DFT results

Calculations on cubic AuNNb₃ [Pm-3m] with HSE06 yield a calculated VBM–CBM gap of 0.0 eV. With rMS-RPBEl, we obtain for TlCoF6 [R-3] a net magnetic moment μ of 0.5 μ_B/atom. With evGW0@r²SCAN, we obtain for monoclinic ordered Sb₂Se₀.₅Te₂.₅ [C2/m] a calculated VBM–CBM gap of 0.2 eV. Calculations on RhHf [Pm-3m] with r²SCAN+SOC yield a density of electronic states g(E) within roughly 0.2 eV on either side of the Fermi level of 0.869 states/eV per atom. With PBEsol, we obtain for tetragonal BaNi₄Si₄Sr₃ [I4mm] (+1.5% equibiaxial strain in (100)) a calculated VBM–CBM gap of 0.0 eV. Calculations on triclinic LiS₅Se₃ [P1] with r²SCAN+D3(BJ) yield a formation enthalpy of -0.2 eV/atom. With r²SCAN, we obtain for orthorhombic AlGa₅Sb₆ [C222] (remark: without LO-TO splitting) a highest optical phonon frequency at Γ of 316 cm⁻¹. Calculations on tetragonal AgIn₂PSe₂ [I-4m2] (+0.5% equibiaxial strain in (001)) with PBEsol (remark: without LO-TO splitting) yield a highest optical phonon frequency at Γ of 306 cm⁻¹. Calculations on cubic HgW₃ [Pm-3n] with HSE06 yield a density of electronic states g(E) within roughly 0.2 eV on either side of the Fermi level of 0.210 states/eV per atom. Calculations on orthorhombic Fe₄GeSi₃Y₂ [Amm2] (+2.4% equibiaxial strain in (001)) with PBEsol yield an average volume per atom of 15 A^3/atom. Calculations on tetragonal Cd₄SSeTe₂ [P-42m] with r²SCAN yield a cell parameter a of 6.294 Å, a c-axis lattice parameter of 6.255 Å, a calculated density of 5.468 g cm⁻³ and a mean nearest-neighbour (NN) spacing of 2.657 Å. Calculations on α-germanium monosulfide (shear strain of +3% between the [010] and [100] directions) with rVV10 yield an elastic strain energy of 0.978 meV per atom and a shear stress τ of 0.477 GPa. With HSE06, we obtain for rock-salt indium nitride (-0.5% axial strain in the [111] direction) (remark: without LO-TO splitting) a highest optical phonon frequency at Γ of 283 cm⁻¹. As measured, InN (F-43m) has a highest zone-centre phonon of 457 cm⁻¹ (film, Raman scattering). Calculations on hexagonal BiLiMg [P6₃mc] with PBEsol (remark: without LO-TO splitting) yield a highest optical phonon frequency at Γ of 254 cm⁻¹. With PBEsol, we obtain for monoclinic indium niobate a formation enthalpy of -2.4 eV/atom. With HISS, we obtain for In5N2PAs2 [R3m] (+0.8% biaxial strain in the (0001) plane) an average volume per atom of 22 A^3/atom.